Calculated properties

formula & space group & case & functional & remark & result & experimental value \\
\hline
HfB$_{2}$O$_{5}$ & P2$_{1}$/c, monoclinic & - & r2SCAN meta-GGA & - & lattice thermal conductivity along the a axis at 300 K from the Boltzmann transport equation with r2SCAN 13.91 W/(m K); κ$_{ph}$(300 K) parallel to b from the Peierls–Boltzmann equation at the r²SCAN level 11.76 W/(m K); lattice contribution to the c-axis thermal conductivity at 300 K from Boltzmann transport theory at the r2SCAN level 13.19 W/(m K); phonon mean-free-path at a normalised accumulated thermal conductivity of 0.5 at 300 K (Peierls–Boltzmann equation, r²SCAN) 128.7 nm; isotopically pure average lattice thermal conductivity at 300 K (r2SCAN, BTE) 13.05 W/(m K); τ$_{4ph}$⁻¹/τ$_{tot}$⁻¹ for heat-carrying modes (r2SCAN-BTE, T = 300 K) 2.5 % & - \\
monoclinic As$_{2}$Se$_{3}$ & P2$_{1}$/c, monoclinic & - & HSE06, with r2SCAN's spin-orbit correction & - & calculated bandgap of the photodiode absorber 1.99 eV & - \\
silver cadmium aluminum telluride AgCdAlTe$_{3}$ & Cm, monoclinic & - & HSE06 hybrid DFT & - & formation energy per atom -0.5 eV per atom & - \\
1T-LiTiS2 & P-3m1 & - & r2SCAN+rVV10 & - & modulus of rigidity (G) 50 GPa; elastic modulus (E) 118 GPa & - \\
CaZrV2O8 & I-4m2 & (100) surface & r2SCAN+rVV10 & - & ionization potential 7.7 eV & - \\
PbSb$_{2}$Te$_{4}$ & R-3m, rhombohedral & - & HSE06+D3 & - & cell volume per atom 31 Å³/atom & - \\
In$_{5}$S$_{5}$Cl & P2$_{1}$/m, monoclinic & - & TASK & - & calculated E$_{g}$^dir − E$_{g}$ (TASK) 0.05 eV & - \\
B3 BeS & - & - & Boltzmann equation in r2SCAN & - & fraction of the phonon thermal conductivity carried by interband tunneling at 300 K (r2SCAN BTE) 0.50 %; r2SCAN Boltzmann-transport lattice thermal conductivity anisotropy (highest/lowest direction) at 300 K 1.00; minimum over directions of the lattice thermal conductivity κ$_{l}$ at 300 K from r2SCAN Boltzmann transport 149.93 W/(m K); r2SCAN Boltzmann-equation mean phonon linewidth relative to frequency at 300 K 0.31 %; direction-averaged lattice contribution to the thermal conductivity at 300 K from Boltzmann transport theory at the r2SCAN level 149.93 W/(m K); mean phonon thermal conductivity κ$_{ph}$ at 300 K and 20 nm grain size calculated with the r2SCAN functional 21.38 W/(m K) & - \\
sodium actinium sulfide NaAcS$_{2}$ & I4$_{1}$/amd, tetragonal & - & r2SCAN meta-GGA & - & total magnetic moment per atom 0.0 Bohr magnetons per atom & - \\
FeSi-type RuGe & - & temperature: 300, grain: 50 & Boltzmann equation in PET-MAD, on a structure that the potential relaxed and DFT didn't & - & wave-like tunneling fraction of κ$_{L}$ at 300 K from the Boltzmann transport equation with a machine learning potential 2.90 %; MLIP-BTE ratio of four-phonon to total scattering for heat-conducting modes at T = 300 K 6.8 %; mean free path above which phonons carry half of the heat at 300 K (Boltzmann transport, machine-learned potential) 24.4 nm; κ$_{L}$ along a at 300 K (MLIP, BTE) 6.53 W/(m K); MLIP-BTE κ$_{l}$ ∥ b at 300 K 6.53 W/(m K); κ$_{L}$ along c at 300 K (MLIP-BTE) 6.53 W/(m K) & - \\
Sc-Al compound Sc$_{2}$Al & P6$_{3}$/mmc, hexagonal & - & r2SCAN meta-GGA & - & maximum local magnetic moment 0.31 Bohr magnetons; magnetic polarization J 0.14 T; magnitude of the spin polarisation P at the Fermi energy 53 %; lowest energy among non-FM spin configurations, referenced to FM 8 meV per magnetic atom & - \\
AlB2-type TaB$_{2}$ & P6/mmm, hexagonal & - & DFT (PBEsol) & - & cell volume per atom 9 Å³/atom & volume = 8.90 Å³/atom (diffraction) \\
Th-Pd-In compound Th$_{2}$Pd$_{2}$In & P4/mbm, tetragonal & - & r2SCAN meta-GGA & - & total magnetic moment per atom 0.0 Bohr magnetons per atom & - \\
SmAlO$_{3}$ perovskite & - & - & PBE0 & - & static dielectric constant ε$_{0}$ 19 & static permittivity = 19 \\
Ag$_{2}$ZnGeTe$_{4}$ & I-4, tetragonal & temperature: 300 & DFT (PBEsol) & without scattering by electrons & lattice thermal conductivity along the most conductive direction at 300 K from the Boltzmann transport equation with PBEsol 2.05 W/(m K); average lattice thermal conductivity of the isotopically pure crystal at 300 K (BTE, PBEsol) 2.04 W/(m K); lattice thermal conductivity along the a axis at 300 K from the Boltzmann transport equation with the PBEsol functional 2.05 W/(m K); b-axis lattice thermal conductivity κ$_{lat}$ at 300 K (PBEsol, phonon BTE) 2.05 W/(m K); κ$_{L}$ along the c axis at 300 K from the phonon BTE with PBEsol 2.00 W/(m K) & - \\
Co-Al compound Co$_{5}$Al$_{6}$ & Immm, orthorhombic & - & r2SCAN meta-GGA & - & ρ 5.65 g cm⁻³; formation energy ΔE$_{cp}$ relative to the most competing phases 47 meV atom⁻¹; E$_{coh}$ 4.57 eV per atom; Fermi-level density of states 0.31 per eV per atom & - \\
scandium lead oxide Sc$_{3}$PbO & Pm-3m, cubic & (110)-oriented surface & r2SCAN+rVV10 & - & vacuum work function 3.4 eV & - \\
Dy$_{2}$GeO$_{5}$ (10-1) & C2/c, monoclinic & - & r2SCAN+rVV10 & - & surface energy γ 1.3 J/m^2 & - \\
chalcopyrite AgAlS$_{2}$ & - & - & r2SCAN meta-GGA & - & bulk modulus 70 GPa & - \\
ordered ZnTe$_{0.5}$Se$_{0.5}$ & R3m, rhombohedral & - & r2SCAN's bands fitted to HSE06's (with spin-orbit coupling) & - & E$_{g}$ used (HSE06+SOC) 1.18 eV & - \\
Re-Ru compound ReRu & P-6m2, hexagonal & - & r2SCAN meta-GGA & - & cell volume per atom 14 Å³/atom & - \\
Ca$_{3}$Fe$_{3}$SbSi$_{2}$O$_{14}$ (20-21) & P321, trigonal & - & r2SCAN+U+rVV10 & may be polar & surface energy γ 1.4 J/m^2 & - \\
manganese nickel arsenide MnNi$_{6}$As & P4/mmm, tetragonal & (201)-oriented surface & r2SCAN+rVV10 & - & surface energy γ 2.1 J/m^2 & - \\
AuAsO$_{4}$ & C2/c, monoclinic & - & r2SCAN+rVV10 & - & formation energy per atom -0.8 eV per atom & - \\